DFT results

PBEsol predicts that HgCd$_4$STe$_4$ (space group R3m) (-0.8% biaxial strain in the (0001) plane) has a lowest optical phonon at the zone centre (negative if imaginary) of 17.70 cm⁻¹.
r2SCAN predicts that α-quartz SiO$_2$ (space group P3$_2$21) has a lowest optical phonon at the zone centre (negative if imaginary) of 129.4 cm⁻¹, a mean lattice thermal conductivity at 300 K of 7.053 W/(m K), a lattice thermal conductivity across the c axis at 300 K of 5.506 W/(m K), a lattice thermal conductivity along the c axis at 300 K of 10.15 W/(m K) and a mean lattice thermal conductivity at 300 K with a single isotope of each element of 7.069 W/(m K). Experiment gives SiO2 (P3221) a thermal conductivity of 7.69 W/(m K) (alpha-quartz, polycrystal, 298 K), a thermal conductivity of 6.69 W/(m K) (quartz, single crystal, in the basal plane, 273 to 290 K) and a thermal conductivity of 12.1 W/(m K) (along c, 295 K, lock-in micro-thermography).
rVV10 predicts that VReS3Te (space group P3m1) (on the lattice of MoReS3Te) has a lowest optical phonon at the zone centre (negative if imaginary) of 23.10 cm⁻¹.
r2SCAN+D3(BJ)-ATM predicts that SrCaSc4O8 (space group F-43m) has a lowest optical phonon at the zone centre (negative if imaginary) of 156.8 cm⁻¹, a mean electronic relative permittivity of 3.807, a long-wavelength refractive index (mean over directions) of 1.951 and a birefringence (extraordinary less ordinary index) of 0.000.
r2SCAN gives AgInGeSe$_4$ (space group I$\bar{4}$) (+1.5% uniaxial strain along [001]) a lowest optical phonon at the zone centre (negative if imaginary) of 46.16 cm⁻¹.
r2SCAN predicts that Ag$_2$SnPbBr$_6$ (space group Cm) (+1% biaxial strain in the (001) plane) has a lowest optical phonon at the zone centre (negative if imaginary) of 14.91 cm⁻¹, a mean electronic relative permittivity of 3.965 and a long-wavelength refractive index (mean over directions) of 1.991.
PET-OMat-S (machine-learned potential) predicts that ScPt2Ga (space group P63/mmc) has a lowest optical phonon at the zone centre (negative if imaginary) of 54.56 cm⁻¹.
r2SCAN gives W3Fe (space group Fm-3m) (remark: not the ground state) a lowest optical phonon at the zone centre (negative if imaginary) of 153.3 cm⁻¹.
PET-MAD-S 1.6 (machine-learned potential) predicts that SrLaIr2P2 (space group P-3m1) has a lowest optical phonon at the zone centre (negative if imaginary) of 51.78 cm⁻¹.
PBEsol gives Hf4W (space group I4/m) a lowest optical phonon at the zone centre (negative if imaginary) of 59.32 cm⁻¹.
PET-OMAD-S (machine-learned potential) gives Au2In2Sb (space group P-3m1) (-4.5% uniaxial strain along [11-20], other dimensions held) a lowest optical phonon at the zone centre (negative if imaginary) of 57.29 cm⁻¹.
PET-OMAD-S (machine-learned potential) predicts that L10 NbIr has a lowest optical phonon at the zone centre (negative if imaginary) of 148.9 cm⁻¹.